Calculations on CoSi2 [Pnnm] with revTPSS (remark: doubtful: it includes the strain energy of another functional's geometry) yield a formation energy of -0.3 eV/atom. Experimentally, CoSi2 (Fm-3m) has a formation enthalpy of -24.6 kcal/mol, or -0.356 eV/atom (298 K).
With r²SCAN, we obtain for Cd3Zn2Se2Te3 [R3m] ([1-100]–[0001] shear strain: +4.5%) a mean distance to the nearest neighbour of 2.628 Å, a shortest distance from Zn to its first shell of neighbours of 2.452 Å and a longest distance from Zn to its first shell of neighbours of 2.688 Å.
With r2SCAN+D3(BJ), we obtain for C7F9N [Fdd2] a formation energy of -1.2 eV/atom.
Calculations on HfIr [P4/mmm] with SCAN yield a density of states within about 0.2 eV of the Fermi level of 0.630 states/eV per atom and a mean Fermi velocity of 5.782 10⁵ m/s.
Calculations on SrScAgTe3 [P21/m] with r²SCAN yield a bulk modulus of 39 GPa.
With vdW-DF2, we obtain for pyrochlore Lu2V2O7 (P = 2 GPa) a net magnetic moment of 0.2 μB/atom. In the lab, Lu2V2O7 (Fd-3m) shows a net moment of 0.176 μB/atom (at 5 K, by magnetisation measurements, on a polycrystal).
Calculations on AgSbTe2 [Cmmm] with vdW-DF3-opt1 yield a volume of 27 Å³/atom. When AgSbTe2 (P4/mmm) is measured, the volume is 27.91 Å³/atom (293 K, diffraction).
Calculations on GaN [R3m] (on the lattice of AlN) with HSE06 yield a computed band gap of 3.8 eV. Measurements on unstrained GaN (wurtzite, P63mc) find a band gap of 3.5 eV.
Calculations on Pd2Co3Pt2Ni [I-4m2] (-1.5% biaxial strain in the (100) plane) with PBEsol yield a volume of 13 Å³/atom.
Calculations on Au2Ag2SnBi [Cmcm] with MS0 (remark: doubtful: it includes the strain energy of another functional's geometry) yield a formation energy of -0.1 eV/atom.
Calculations on Fe5Ni6Ge [C2/m] with PBEsol yield a volume of 11 Å³/atom.
With rVV10, we obtain for HfMoSe3Te [Pm] a volume of 25 Å³/atom.
Calculations on VHfTaS6 [R-3] (R-3 order with 100% unlike pairs) with r2SCAN+D3(BJ) yield a density of 5.541 g/cm³, a mean distance to the nearest neighbour of 2.446 Å, a lattice constant a of 5.995 Å and a lattice constant c of 34.82 Å.
With LDA, we obtain for CaCoNiSi2 [I-4m2] a computed band gap of 0.0 eV.
With MACE-MPA-0 (machine-learned potential), we obtain for Zr2WSi2 [P4/mbm] a shear modulus (Hill average) of 100.5 GPa, a Young's modulus (Hill average) of 252.9 GPa, an elastic constant C11 of 268.9 GPa, an elastic constant C12 of 153.6 GPa, an elastic constant C13 of 117.7 GPa and an elastic constant C33 of 261.8 GPa.
Calculations on SrCaTe4 [P4/nbm] (under uniaxial strain of +0.8% in the [110] direction) with PBEsol yield an energy relative to the unstrained cell of 0.475 meV/atom and a uniaxial stress, positive in tension of 0.681 GPa.
With LDA, we obtain for Ge7C [P-43m] a bulk modulus of 89 GPa.
With GW (G0W0@HSE06), we obtain for SnWO5 [C2] (+3% uniaxial deformation along [010], cell otherwise fixed) a computed band gap of 4.4 eV.
Calculations on Ti3Mo5 [P4/mmm] (+2.4% biaxial (110) strain at constant perpendicular cell length) with PET-OMat-S (machine-learned potential) yield an energy relative to the unstrained cell of 20.28 meV/atom and a mean in-plane stress, positive in tension of 8.152 GPa.
Calculations on SrCo3B [Imma] with HISS (remark: doubtful: it relaxed to a cell whose proportions differ from the given one's by over 8%) yield a volume of 17 Å³/atom.
Calculations on C7H5Br2NO2 [P-1] (+3% uniaxial strain along [001]) with HSE06+D3(BJ) yield a computed smallest direct gap of 3.861 eV and a hole mass (harmonic mean over directions) of 3.320 m_e.
With PBEsol, we obtain for Ag2Co3 [I4/mmm] a density of 10.06 g/cm³, a mean distance to the nearest neighbour of 2.507 Å, a lattice constant a of 2.675 Å, a lattice constant c of 18.11 Å and a mean distance from the Ag site to its 12 nearest neighbours of 2.768 Å.
With r2SCAN+rVV10, we obtain for SnGe2SSe5 [Cm] a computed smallest direct gap of 0.935 eV.
With r²SCAN, we obtain for CsRbO2 [C2/c] a formation energy of -1.2 eV/atom.